DFT results

With MACE-MPA-0 (machine-learned potential), we obtain for Hf3CoNi2Si3 in P3m1 a volume of 16.3 Å³/atom. With EAM (force field), we obtain for W2Mo2Ni in P1 (-0.75% isotropic strain within the (001) plane) a volume of 15.1 Å³/atom. Calculations on HfSn2SSe5 in P3m1 with r2SCAN+rVV10 yield a volume of 25.6 Å³/atom. With rigid-ion Morse (force field), we obtain for LiNbO3-type TiMnO3 a volume of 10.8 Å³/atom. When TiMnO3 (R-3) is measured, the volume is 10.89 Å³/atom (diffraction). With DFT (r2SCAN), we obtain for Ti2Co3Ir in R-3m a volume of 12.8 Å³/atom. Calculations on Hf7Co6 in R-3m with DFT-PBEsol yield a volume of 15.3 Å³/atom. With DFT-PBEsol, we obtain for Sc4SnSbTe2 in P2/m a volume of 24.6 Å³/atom. With DFT (r2SCAN), we obtain for Sr2Ni2As2N in C2/m (uniaxial strain ε = +1% along [001]) a volume of 19.0 Å³/atom. Calculations on RuRh2In3 in I4/mmm (+0.75% biaxial strain in the (001) plane) with DFT-PBEsol yield a volume of 16.3 Å³/atom. Calculations on Cd2ZnSSe2 in Cmc21 (uniaxial strain ε = +1.2% along [100]) with DFT (r2SCAN) yield a volume of 25.5 Å³/atom. With DFT (r2SCAN), we obtain for Pb2CoTeO6 in R-3 (+3.6% uniaxial strain along [0001]) a volume of 13.0 Å³/atom. Measurements on unstrained Pb2CoTeO6 (Fm-3m) find a volume of 12.82 Å³/atom (diffraction). With rev-vdW-DF2, we obtain for MgCd2SnS4 in Imm2 a volume of 25.0 Å³/atom. With DFT-PBEsol, we obtain for InPbBi in Cm a volume of 29.8 Å³/atom. With DFT-PBEsol, we obtain for Ba3SrNb2O9 in P-3m1 a volume of 15.5 Å³/atom. In the lab, Ba3SrNb2O9 (P63/mmc) shows a volume of 16.33 Å³/atom (diffraction). Calculations on Sn2In2Te5 in P3m1 (P3m1-ordered, unlike-pair fraction 36%) with rev-vdW-DF2 yield a volume of 31.8 Å³/atom. Calculations on Mg3Cu4Al in I4/mmm with DFT (r2SCAN) yield a volume of 14.5 Å³/atom.